Simulation summary

[HISS] Ta3Pt4 (I4/mmm): atomic volume = 16.2 A^3/atom
[DFT-PBEsol] MnHfF6 (R-3): atomic volume = 17.1 A^3/atom
[DFT-r2SCAN] NbCu5 (Cmmm): atomic volume = 12.7 A^3/atom
[DFT-r2SCAN] Cs2InGaH4 (Amm2): atomic volume = 24.6 A^3/atom
[DFT-HSE06] Nb4Pt (R-3m): atomic volume = 17.1 A^3/atom
[DFT-PBEsol] calcite CaCO3 (R-3c), +0.75% biaxial strain in the (10-10) plane: atomic volume = 12.3 A^3/atom [expt.: unstrained CaCO3 (R-3c): volume = 12.25 Å³/atom (297 K, diffraction)]
[DFT (LDA)] zircon-type ScVO4 (I41/amd): atomic volume = 11.2 A^3/atom [expt.: volume = 11.79 Å³/atom (296 K, diffraction)]
[rev-vdW-DF2] Ba2Cu (I4/mmm): atomic volume = 39.7 A^3/atom
[DFT-PBEsol] K2PtS2 (Immm): atomic volume = 23.6 A^3/atom [expt.: volume = 23.82 Å³/atom (diffraction)]
[DFT-r2SCAN] Cd3S2Se (R3m): atomic volume = 26.5 A^3/atom
[BEEF-vdW] ordered Hf0.5Zr1.5Cu (P4mm): atomic volume = 19.5 A^3/atom
[DFT-r2SCAN] CsRb2I3 (P-3m1): atomic volume = 53.3 A^3/atom